Computed values

We ran PET-OMAD-S (machine-learned potential) on CdHgSTe (space group R3m, rhombohedral) (-0.75% biaxial strain in the (10-10) plane) and found that its volume is 29 Å³/atom.
We ran r2SCAN+D4 on bismuth telluride (space group R-3m, rhombohedral) and found that its volume is 35 Å³/atom. When it is measured, the volume is 33.95 Å³/atom (diffraction).
We ran DFT (PBEsol) on GaAlAsSb (space group R3m) and found that its volume is 26 Å³/atom.
When ZnMgSe2 (space group R3m, rhombohedral) (+1.5% uniaxial strain along [0001]) is calculated with DFT (PBEsol), the volume is 24 Å³/atom.
We ran DFT (PBE) on VWO4 (space group I-4m2, tetragonal) (started as I-4m2) and found that its volume is 12 Å³/atom.
We ran MACE-MPA-0 (machine-learned potential) on BiS3 (space group R3m) and found that its volume is 26 Å³/atom.
We ran PET-MAD-S 1.6 (machine-learned potential) on Nb2KNaO6 (space group R3, rhombohedral) (at 2 GPa) and found that its volume is 12 Å³/atom.
When AlScY2O6 (space group P4/mmm, tetragonal) (at 10 GPa) is calculated with PET-OMat-S (machine-learned potential), the volume is 11 Å³/atom.
When zinc metatitanate (space group R-3c, rhombohedral) is calculated with SevenNet-0 (machine-learned potential), the volume is 11 Å³/atom.
When PbCa3F8 (space group Cmmm, orthorhombic) is calculated with PET-MAD-S 1.6 (machine-learned potential), the volume is 14 Å³/atom.
We ran DFT (PBEsol) on Cd2PCl (space group R3m, rhombohedral) and found that its volume is 27 Å³/atom.
We ran CHGNet 0.3.0 (machine-learned potential) on ThCr2Si2-type Ir2LuSi2 (space group I4/mmm, tetragonal) and found that its volume is 16 Å³/atom.